Task: estimate the HSE06 hybrid DFT result for InNa$_{5}$O$_{4}$ (No. 115).
Answer: computed smallest direct band-gap energy E$_{g}$,dir 3.22 eV

Q: What does HSE06 hybrid DFT give for PtCs$_{4}$CN$_{2}$ (No. 8)?
A: The computed smallest direct band-gap energy E$_{g}$,dir is 2.76 eV.

Task: estimate the HSE06 hybrid DFT result for caesium lead chloride (No. 63).
Answer: computed smallest direct band-gap energy E$_{g}$,dir 4.18 eV

Task: estimate the HSE06 hybrid DFT result for Ag$_{3}$F$_{8}$ (No. 14).
Answer: computed smallest direct band-gap energy E$_{g}$,dir 1.96 eV

Task: estimate the HSEsol result for Rb2Pt3Se4 (R-3m).
Answer: computed smallest direct band-gap energy E$_{g}$,dir 2.37 eV, density ρ 6.85 g cm⁻³ and formation energy ΔE$_{cp}$ relative to the most competing phases 5 meV atom⁻¹

Q: What does HSE06 hybrid DFT give for Li4CoO4 (Cmcm)?
A: The computed smallest direct band-gap energy E$_{g}$,dir is 3.21 eV and the density ρ is 2.89 g cm⁻³.

Task: estimate the HSE06 hybrid DFT result for Al$_{2}$CaSe$_{4}$ (No. 66).
Answer: computed smallest direct band-gap energy E$_{g}$,dir 3.99 eV

Task: estimate the HSE06 hybrid DFT result for inverse perovskite Sr$_{3}$SbN.
Answer: computed smallest direct band-gap energy E$_{g}$,dir 0.97 eV
Experiment gives Sr3SbN (Pm-3m) an optical gap of 1.15 eV (at an unstated temperature, by diffuse reflectance, on a powder).

Q: What does HSE06 hybrid DFT give for KVO3 (Pbcm)?
A: The computed smallest direct band-gap energy E$_{g}$,dir is 4.62 eV.
In experiments on it, the band gap is 3.1 eV (powder, 295 K, diffuse reflectance).

Q: What does HSE06 hybrid DFT give for BeLuRbF$_{6}$ (No. 11)?
A: The computed smallest direct band-gap energy E$_{g}$,dir is 9.93 eV.

Q: What does HSE06 hybrid DFT give for NaLu2AuO4 (R-3m)?
A: The computed smallest direct band-gap energy E$_{g}$,dir is 3.69 eV.

Q: What does HSE06 hybrid DFT give for SrHgOS (P63mc)?
A: The computed smallest direct band-gap energy E$_{g}$,dir is 1.85 eV, the computed band gap including spin-orbit coupling is 1.84 eV, the density ρ is 6.36 g cm⁻³ and the formation energy ΔE$_{cp}$ relative to the most competing phases is 265 meV atom⁻¹.

Task: estimate the HSEsol result for BaTlI$_{3}$ (No. 148).
Answer: computed smallest direct band-gap energy E$_{g}$,dir 4.14 eV, density ρ 4.80 g cm⁻³ and formation energy ΔE$_{cp}$ relative to the most competing phases 50 meV atom⁻¹

Q: What does HSE06 hybrid DFT give for CsHoCdTe3 (Cmcm) (remark: 4f levels left out)?
A: The computed smallest direct band-gap energy E$_{g}$,dir is 2.30 eV.

Task: estimate the HSE06 hybrid DFT result for Lu3H2O3F (P3m1).
Answer: computed smallest direct band-gap energy E$_{g}$,dir 5.65 eV

Q: What does HSE06 hybrid DFT give for GeNH$_{3}$Br$_{2}$ (No. 11)?
A: The computed smallest direct band-gap energy E$_{g}$,dir is 4.27 eV.

Task: estimate the r2SCAN meta-GGA result for CuKTe (No. 129).
Answer: computed smallest direct band-gap energy E$_{g}$,dir 1.02 eV

Task: estimate the r2SCAN meta-GGA result for BiTlF$_{6}$ (No. 148).
Answer: computed smallest direct band-gap energy E$_{g}$,dir 2.68 eV

Task: estimate the HSE06 hybrid DFT result for TiGe$_{2}$O$_{6}$ (No. 5).
Answer: computed smallest direct band-gap energy E$_{g}$,dir 6.18 eV, density ρ 3.38 g cm⁻³ and formation energy ΔE$_{cp}$ relative to the most competing phases 28 meV atom⁻¹

Q: What does r2SCAN+rVV10 give for Gd3NCl6 (P-1)?
A: The computed smallest direct band-gap energy E$_{g}$,dir is 3.43 eV.

Q: What does r2SCANh give for antifluorite dilithium selenide?
A: The computed smallest direct band-gap energy E$_{g}$,dir is 4.64 eV, the density ρ is 2.88 g cm⁻³ and the formation energy ΔE$_{cp}$ relative to the most competing phases is -344 meV atom⁻¹.
Experimentally, it has a density of 2.91 g/cm³.

Q: What does r2SCANh give for CuBS$_{2}$ (No. 122)?
A: The computed smallest direct band-gap energy E$_{g}$,dir is 2.60 eV and the density ρ is 4.09 g cm⁻³.
When it is measured, the optical gap is 3.61 eV (at an unstated temperature, by diffuse reflectance, on a powder).

Task: estimate the HSE06 hybrid DFT result for strontium disilicide (No. 212).
Answer: computed smallest direct band-gap energy E$_{g}$,dir 0.05 eV
Experimentally, it has a smallest direct gap of 0.04 eV (polycrystal, interband onset in infrared optical conductivity).

Q: What does DFT (PBE) give for cesium tetrafluoromanganate(II) (No. 11)?
A: The computed smallest direct band-gap energy E$_{g}$,dir is 2.54 eV.